DFT results

When HgZn5S3Se3 [P3m1] is calculated with PBEsol, the bulk modulus is 68 GPa.
We ran PET-MAD-S 1.6 (machine-learned potential) on orthorhombic ordered PbSe0.5S1.5 [Fmm2] and found that its bulk modulus is 50 GPa.
We ran PBEsol on tetragonal AlIn2Hf [I-4m2] and found that its bulk modulus is 97 GPa.
When rhombohedral RhAgS2 [R-3m] is calculated with SevenNet-l3i5 (machine-learned potential), the bulk modulus is 79 GPa.
When triclinic SnZnLi2S3Se [P1] is calculated with PBEsol, the bulk modulus is 40 GPa.
We ran PET-OMat-S (machine-learned potential) on monoclinic ordered Zr0.5Ti0.5Si [P2_1/m] and found that its bulk modulus is 141 GPa.
We ran PET-OMAD-S (machine-learned potential) on tetragonal In4PN2Sb [P-4m2] and found that its bulk modulus is 78 GPa.
When triclinic PbZrCaO5 [P-1] is calculated with SevenNet-l3i5 (machine-learned potential), the bulk modulus is 119 GPa.
When trigonal ZrSrP2O8 [P-3m1] is calculated with LDA, the bulk modulus is 87 GPa.
We ran PBEsol on Z-phase TaCrN [P4/nmm] and found that its bulk modulus is 324 GPa.
When HfNb2Mn [Immm] is calculated with MACE-MPA-0 (machine-learned potential), the bulk modulus is 150 GPa.
When tetragonal Pt2TiMgSr [I-4m2] is calculated with PBEsol, the bulk modulus is 95 GPa.
When orthorhombic ordered LaCo2Sb1.5As0.5 [Amm2] is calculated with SevenNet-0 (machine-learned potential), the bulk modulus is 76 GPa.
We ran MACE-MPA-0 (machine-learned potential) on monoclinic SnSi4O9 [C2] and found that its bulk modulus is 110 GPa.
We ran PBEsol on orthorhombic Al2NP [Pmn2_1] and found that its bulk modulus is 119 GPa.
We ran MACE-MPA-0+D3(BJ) (machine-learned potential) on tetragonal ordered CdSn0.5Ge0.5P2 [I-4] and found that its bulk modulus is 75 GPa.
In the lab, CsN3 (I4/mcm) shows a bulk modulus of 18 GPa. We ran PBEsol on CsN3 [R-3m] and found that its bulk modulus is 14 GPa.
When MgGa2 [Fd-3m] is calculated with PET-OMAD-S (machine-learned potential), the bulk modulus is 51 GPa.
When SrGa2P2 [P63/mmc] is calculated with PET-OMAD-S (machine-learned potential), the bulk modulus is 59 GPa.
We ran r²SCAN on Li2SnGeBr6 [R3] and found that its bulk modulus is 11 GPa.
We ran HSE06 on tetragonal Mo2ZrN [P4/nmm] and found that its bulk modulus is 267 GPa.
We ran rigid-ion Morse (force field) on MgAl2TiO6 [R3] and found that its bulk modulus is 212 GPa.
We ran PET-OMat-S (machine-learned potential) on rhombohedral GaZr2N [R-3m] and found that its bulk modulus is 133 GPa.
As measured, HgF2 (Fm-3m) has a bulk modulus of 94.4 GPa (powder, high-pressure X-ray diffraction). We ran PBEsol on cubic HgF2 [Fm-3m] and found that its bulk modulus is 102 GPa.
We ran SevenNet-l3i5 (machine-learned potential) on hexagonal SnBaTeO6 [P-6c2] and found that its bulk modulus is 80 GPa.
When hexagonal NiTaP [P-6m2] is calculated with PBEsol, the bulk modulus is 245 GPa.
When orthorhombic Zr2HfCN2 [Immm] is calculated with PET-OMat-S (machine-learned potential), the bulk modulus is 234 GPa.
When orthorhombic AlAgSSe [I2_12_12_1] is calculated with PBEsol, the bulk modulus is 67 GPa.
We ran PET-OMAD-S (machine-learned potential) on rhombohedral BeLiP [R-3m] and found that its bulk modulus is 68 GPa.
When tetragonal ordered Ga0.2Al0.8N [I4/m] is calculated with PET-OMAD-S (machine-learned potential), the bulk modulus is 259 GPa.
We ran PBEsol on cubic ZnCaRb2F6 [Fm-3m] and found that its bulk modulus is 65 GPa.
When rhombohedral ZrCe2CaO6 [R-3] is calculated with MACE-MPA-0 (machine-learned potential), the bulk modulus is 88 GPa.